RhAsS (P2$_{1}$3, no. 198); r2SCAN+rVV10; volume: 16.2 Å³ per atom
SrCu$_{2}$Ga (R-3m, no. 166); DFT-r2SCAN; volume: 20.7 Å³ per atom; vs experiment: volume 20.96 Å³/atom (diffraction)
CaSiTeO$_{6}$ (P312, no. 149); revTPSS; volume: 12.0 Å³ per atom
Li3AgGe (R3m); r2SCAN+rVV10; volume: 15.2 Å³ per atom
Zr$_{4}$CuP (P4/mcc, no. 124); DFT-r2SCAN; volume: 18.9 Å³ per atom
Nb$_{2}$Se$_{3}$ (P2$_{1}$/m, no. 11); DFT-r2SCAN; volume: 20.6 Å³ per atom; vs experiment: volume 20.02 Å³/atom (diffraction)
NbVP (Pnma, no. 62); DFT-r2SCAN; volume: 13.9 Å³ per atom
Cd$_{2}$ZnTe$_{2}$Se (Cmc2$_{1}$, no. 36); DFT-r2SCAN; volume: 30.6 Å³ per atom
Ca$_{3}$Ag$_{6}$In$_{5}$ (Immm, no. 71); DFT-r2SCAN; volume: 23.0 Å³ per atom
La$_{3}$Se$_{4}$ (I-43d, no. 220); DFT-r2SCAN; volume: 26.9 Å³ per atom; vs experiment: volume 26.56 Å³/atom (diffraction)
LaPt$_{3}$Si (P4mm, no. 99); DFT-r2SCAN; volume: 18.7 Å³ per atom
Sc$_{3}$Se$_{2}$S$_{2}$ (C2/m, no. 12); r2SCAN+rVV10; volume: 21.4 Å³ per atom
Ca2GeO4 (Cmc21); r2SCAN0; volume: 11.4 Å³ per atom; vs experiment: Ca2GeO4 (Pnma): volume 14.46 Å³/atom (295 K, diffraction)
RbCrV$_{2}$O$_{7}$ (P2/c, no. 13); r2SCAN+U; volume: 12.5 Å³ per atom
MnTi$_{2}$O$_{2}$(PO$_{4}$)$_{2}$ (P2$_{1}$/c, no. 14); r2SCAN+U; volume: 11.8 Å³ per atom
G-La2Si2O7 (P21/c); DFT-r2SCAN; volume: 14.3 Å³ per atom; vs experiment: La2Si2O7 (P-1): volume 13.17 Å³/atom (diffraction)
Hf4ZrN6 (C2/m); DFT-r2SCAN; volume: 12.5 Å³ per atom
GeF$_{2}$ (P2$_{1}$2$_{1}$2$_{1}$, no. 19); DFT-r2SCAN; volume: 16.3 Å³ per atom; vs experiment: volume 16.73 Å³/atom (diffraction)
Mg2NiNb2O8 (C2/c); DFT-r2SCAN; volume: 10.9 Å³ per atom
tetragonal trirutile CrTa$_{2}$O$_{6}$; DFT-r2SCAN; volume: 11.2 Å³ per atom; vs experiment: volume 11.64 Å³/atom (diffraction)
Hf3Fe8Ga (P3m1); DFT-r2SCAN; volume: 14.0 Å³ per atom
Nd$_{3}$ScO$_{6}$ (R-3, no. 148); DFT-r2SCAN; volume: 15.7 Å³ per atom
Mg$_{4}$Nb$_{2}$O$_{9}$ (P2$_{1}$/c, no. 14); DFT-HSE06; volume: 10.5 Å³ per atom; vs experiment: Mg4Nb2O9 (P-3c1): volume 10.79 Å³/atom (diffraction)
chalcopyrite AgInTe$_{2}$; r2SCAN+rVV10; volume: 33.4 Å³ per atom; vs experiment: volume 33.02 Å³/atom (diffraction)
GeIBr (P-3m1); HSE06+D3; volume: 31.4 Å³ per atom
TbFe6Ge6 (Immm); DFT-r2SCAN; volume: 14.3 Å³ per atom; vs experiment: TbFe6Ge6 (Cmcm): volume 14.19 Å³/atom (diffraction)
Ba2Mg3Si4 (C2/m); DFT-r2SCAN; volume: 24.2 Å³ per atom
Ca$_{6}$Al$_{2}$O (C2/m, no. 12); DFT-r2SCAN; volume: 26.7 Å³ per atom
orthorhombic Ag$_{2}$SO$_{4}$ (Fddd, no. 70); DFT-r2SCAN; volume: 13.7 Å³ per atom; vs experiment: volume 13.40 Å³/atom (diffraction)
ScTaOs2 (Fm-3m); DFT-r2SCAN; volume: 16.1 Å³ per atom
Rb$_{3}$PtO$_{4}$ (I4/mmm, no. 139); DFT-r2SCAN; volume: 20.1 Å³ per atom
Zr$_{4}$NiRu$_{3}$ (Im-3m, no. 229); DFT-r2SCAN; volume: 17.1 Å³ per atom